Computed values

## C6PbSi5 (space group P3m1)
PBE0@PBE results
computed smallest direct gap: 2.628 eV

## Hg2Te3Zn (space group C2), biaxial ε_∥ = -2%, (100) plane
PBE0@PBE results
computed smallest direct gap: 1.611 eV

## Li2SnF6 (space group P-31m)
LDA results
cell volume per atom: 10 Å3/atom

## tetragonal lead titanate
PBEsol results
modulus of rigidity (Hill average): 46.73 GPa
Young's modulus E in the Hill approximation: 117.6 GPa
second-order elastic constant C11: 250.1 GPa
second-order elastic constant C12: 104.4 GPa
second-order elastic constant C13: 75.17 GPa
second-order elastic constant C33: 51.54 GPa
lab value: Young's modulus = 81 GPa (298 K), C11 = 235 GPa (perovskite, 300 K, Brillouin scattering), C12 = 90 GPa (tetragonal), C13 = 70 GPa (tetragonal), C33 = 70 GPa (single crystal, Brillouin scattering)

## NbS4Ti (space group P-6m2)
r2SCAN+rVV10 results
remark: without LO-TO splitting
top zone-centre optical mode: 399 cm-1

## NbNi2Ga (space group P4/mmm)
PBEsol results
mean NN distance: 2.516 angstrom
length of lattice vector a: 2.774 angstrom
cell length c: 6.642 angstrom
average of the 14 shortest interatomic distances from the Ga site: 2.672 angstrom

## TaNbC2 (space group R-3m), -1.5% biaxial strain in the (0001) plane
PBEsol results
density of states within about 0.2 eV of the Fermi energy: 0.340 states/eV per atom
average v_F: 7.495 10⁵ m/s

## double perovskite barium manganese tungstate
PBEsol results
largest local magnetic moment (spin contribution): 4.359 μ_B
lab value: ordered moment = 4.5 μB (for Mn, give or take 0.1, at 2 K, by neutron diffraction, on a powder)

## h-BN (space group P63/mmc), -3% uniaxial strain along [11-20], other dimensions held
PBE results
remark: doubtful
hole effective mass (harmonic mean over directions): 0.945 m₀

## MoNbSe4, nanosheet
PBE results
mean NN distance: 2.563 angstrom
thickness t measured between outermost atomic centres: 3.370 angstrom
length of lattice vector a: 3.405 angstrom
lattice parameter b: 5.898 angstrom
average of the 6 shortest interatomic distances from the Nb site: 2.593 angstrom

## zirconium germanate (ZrGeO4) (space group Cmmm), under 3 GPa pressure
PW91 results
computed smallest direct gap: 1.389 eV

## TaNbCo4 (space group F-43m), -0.8% uniaxial strain along [001]
PBE results
crystal density: 11.19 g/cm3
mean NN distance: 2.500 angstrom
shortest Ta–X distance (X in the first shell): 2.769 angstrom
first-shell Ta bond distance (max.): 2.907 angstrom
average Poisson strain: 0.259 %

## Ag5CuSn2 (space group Pmm2), biaxial ε_∥ = -1%, (100) plane
PET-OMAD-S (machine-learned potential) results
cell volume per atom: 17 Å3/atom

## InFe3O6 (space group R3)
PBEsol results
remark: doubtful
average electron effective mass: 3.81 m₀

## niobium dioxide (NbO2) (space group I41/amd)
PBE results
cell volume per atom: 12 Å3/atom
lab value: NbO2 (I41/a): volume = 11.68 Å³/atom (diffraction)

## ordered W0.5Mo0.5Te2 (space group P-6m2), biaxial ε_∥ = -2.25%, (0001) plane
rev-vdW-DF2 results
hole effective mass (harmonic mean over directions): 0.580 m₀
average in-plane normal stress (+ tensile, − compressive): -3.738 GPa